- In4N3Cl3 (Cm): PET-OMat-S (machine-learned potential) (remark: without LO-TO splitting) highest optical phonon frequency at Γ 718 cm^-1
- GeSb2Se2Te2 (No. 160): rVV10 lattice parameter a 4.226 Å, lattice parameter c 40.34 Å
- Al2Ni (No. 71), (001) facet, 12.0 Å film: PW91 (remark: doubtful: it includes the strain energy of another functional's geometry) γ_surf 1.54 J/m^2
- Ta2YLaO8 (No. 3), Y(Ta)^{0} (site 2 of 2), 24-atom cell: GGA-PBEsol (remark: doubtful) total spin moment per cell 1.946 μ_B, highest spin moment of any atom 0.348 μ_B
- cubic BAs (F-43m), (110) surface, 20.4 Å film: GGA-PBE computed band-gap energy 0.31 eV [lab value: BAs (cubic, F-43m): band gap = 2.1 eV (single crystal, (110) face, approximate, interior of cleaved surface, p-type, possible tip-induced band bending, scanning tunnelling spectroscopy)]
- ordered MoAs0.5P0.5 (No. 26): PBE+rVV10L (remark: doubtful: it includes the strain energy of another functional's geometry) ΔH_f -0.40 eV/atom
- alpha-AlNaO2 (No. 166), Na(Al)^{0}, under +1.2% of biaxial strain in the (0001) plane (on the ordered crystal's own axes), 28-atom cell, from the pure elements: r2SCAN+rVV10 (remark: doubtful: it includes the strain energy of another functional's geometry) formation energy 8.54 eV
- ordered Li2Se0.25S0.75 (No. 221): GGA-PBE hole effective mass (harmonic mean over directions) 0.690 m_0, Voigt–Reuss–Hill shear modulus 31.15 GPa, isotropic Young's modulus in the Voigt–Reuss–Hill (VRH) scheme 73.75 GPa, highest Gamma-point phonon wavenumber of the calculated cell 497.2 cm^-1, alloy formation enthalpy from the Fm-3m parent compounds Li2S and Li2Se 5.312 meV per atom, Poisson's ratio (Voigt–Reuss–Hill average) 0.184
- NiCo2Si6 (No. 71), (100) facet, 3.8 Å film: vdW-DF-cx computed band-gap energy 0.00 eV
- MoTaS3Se (No. 156), Cl(S) (site 1 of 3), 1 in 12: GGA-PBE DOS within ~0.4 eV of E_F 0.253 states/eV per atom
- ordered W0.5Mo0.5Te2 (No. 51), 2D slab, 2 layers: rev-vdW-DF2 E_vac − E_CBM 3.98 eV
- PdFeSi4 (No. 166), Ni(Pd), 1 in 4: LDA (remark: doubtful: it includes the strain energy of another functional's geometry) ΔE_sub -0.55 eV
- GaInPSb (No. 160), (11-20) facet, 6.4 Å film: r2SCAN+SOC (remark: doubtful: it includes the strain energy of another functional's geometry) γ_surf 0.43 J/m^2
- NiFeB2 (No. 31), (010) facet, 5.1 Å film: GGA-PBEsol (remark: doubtful) mean nearest-neighbor separation 1.915 Å, film thickness (nucleus to nucleus) 3.949 Å, smallest interatomic separation 1.811 Å
- TiHfN (No. 65), (010) facet, 15.0 Å film: GGA-PBEsol computed band-gap energy 0.00 eV
- tetragonal Cu3Ba2YO6, (101) facet, 11.1 Å film: PW91 DOS within ~0.2 eV of E_F 0.430 states/eV per atom
- chalcopyrite InLiTe2, Ni(Li), 1 in 8: GGA-PBE (remark: doubtful) computed largest spacing between adjacent energy levels near the Fermi level 0.512 eV, computed energy of the lowest unoccupied state relative to the highest occupied state 0.000 eV [lab value: undoped InLiTe2 (tetragonal, I-42d): band gap = 1.5 eV (direct)]
- HfZrN2Cl2, sheet: GGA-PBEsol (remark: doubtful) VBM depth below vacuum 6.66 eV
- MoWSe2Te2 (No. 31), 2D slab, 1 layer: PBE+D3(BJ) (remark: doubtful) E_vac − E_CBM 4.48 eV
- ferroelectric TaLiO3 (No. 161), (11-20) facet, 7.8 Å film: GGA-PBE VBM depth below vacuum 6.99 eV
- Ga3InSeS3 (No. 156): HSE06@PBE computed largest spacing between adjacent energy levels near the Fermi level 1.868 eV, computed energy of the lowest unoccupied state relative to the highest occupied state 1.868 eV
- orthorhombic tridymite (SiO2) (No. 20), (110) facet, 13.2 Å film: GGA-PBE computed min. direct gap 1.597 eV [lab value: bulk SiO2 (P42/mnm): optical gap = 8.75 eV (single crystal, 290 K, optical absorption threshold)]
- orthorhombic CoTe2, (010) facet, 6.3 Å film: MACE-MPA-0 (machine-learned potential) γ_surf 0.34 J/m^2
- ordered Hf0.5Zr0.5N (No. 123): GGA-PBE DOS within ~0.4 eV of E_F 0.299 states/eV per atom